Calculated properties

Task: estimate the MACE-MPA-0+D3(BJ) (machine-learned potential) result for NaCl-type LiH (biaxial ε∥ = -3%, (111) plane).
Answer: atomic volume 7.0 A^3/atom
Experimentally, unstrained LiH (Fm-3m) has a volume of 8.16 Å³/atom (diffraction).

Q: What does DFT (PBEsol) give for FeCoAl2 (space group #225) (remark: doubtful)?
A: The electronic density of states near the Fermi level (within about 0.2 eV) is 0.792 states/eV per atom.

Q: What does DFT (PBEsol) give for antiperovskite Cr3GaN?
A: The electronic density of states near the Fermi level (within about 0.2 eV) is 1.000 states/eV per atom, the modulus of rigidity (Hill average) is 126.9 GPa, the VRH Young's modulus is 327.8 GPa, the C11 is 523.1 GPa, the C12 is 131.2 GPa and the C44 is 94.24 GPa.

Task: estimate the rigid-ion Morse (force field) result for SrSnO3 (space group #221) (lattice fixed to that of SrTiO3).
Answer: min. optical phonon freq. at Γ (imag. as negative) 151.3 cm^-1

Task: estimate the DFT (PBEsol) result for ordered PbSnSeTe0.5S0.5 (space group #123).
Answer: atomic volume 27.9 A^3/atom

Task: estimate the SevenNet-l3i5 (machine-learned potential) result for FePt2Ni (space group #187).
Answer: atomic volume 13.6 A^3/atom

Q: What does PET-MAD-S 1.6 (machine-learned potential) give for a sheet of CaPb3I8 (strained +0.75% along both in-plane axes)?
A: The ΔE vs. the undeformed cell is 0.424 meV atom⁻¹ and the mean normal membrane stress (tension positive) is 0.145 N/m.

Task: estimate the r2SCAN meta-GGA result for BaAlBO3F2 (space group P-62c) (+1.5% uniaxial strain along [0001], other dimensions held).
Answer: ⟨dNN⟩ 1.732 Å, shortest O nearest-neighbour distance 1.374 Å and longest O bond length in the first coordination shell 1.374 Å

Task: estimate the DFT (PBEsol) result for Te2GeO6 (space group #14) (+3% [001] uniaxial strain).
Answer: unit cell dimension a 5.256 Å, b lattice parameter 6.715 Å, unit cell dimension c 9.182 Å, ρ 5.270 g/cm^3, ⟨dNN⟩ 1.901 Å and shortest Ge nearest-neighbour distance 1.896 Å

Task: estimate the SCAN result for Pt5InP (space group #123).
Answer: electronic density of states near the Fermi level (within about 0.2 eV) 0.201 states/eV per atom

Task: estimate the DFT (PBEsol) result for GdRu2Ge2 (space group #139).
Answer: electronic density of states near the Fermi level (within about 0.2 eV) 0.578 states/eV per atom, spin polarization around the Fermi energy -7.24 % and largest on-site spin moment 6.803 μB

Q: What does LAK give for Ti5CN4 (space group #12) (shear strain of +2.25% between the [001] and [010] directions)?
A: The electronic density of states near the Fermi level (within about 0.2 eV) is 0.348 states/eV per atom.

Q: What does DFT (PBEsol) give for Pt2ZnSn (space group #216) (P = 16 GPa) (remark: without LO-TO splitting)?
A: The maximum zone-center phonon frequency (no LO-TO splitting) is 192 cm^-1.

Q: What does GFN1-xTB (tight binding) give for cubic BAs (biaxial ε∥ = -0.8%, (001) plane)?
A: The calculated direct gap Eg,dir is 3.462 eV.
In experiments on unstrained BAs (F-43m), the smallest direct gap is 4.12 eV (298 K, ellipsometry).

Q: What does PET-MAD-S 1.6 (machine-learned potential) give for Cu3Au-type PdCu3 (biaxial ε∥ = -3%, (001) plane)?
A: The ΔE vs. the undeformed cell is 13.24 meV atom⁻¹ and the mean in-plane stress (negative in compression) is -6.519 GPa.

Q: What does PBE+D3(BJ) give for MoSSe (space group #187) (biaxial ε∥ = -1.6%, (0001) plane)?
A: The ΔE vs. the undeformed cell is 7.973 meV atom⁻¹ and the mean in-plane stress (negative in compression) is -4.271 GPa.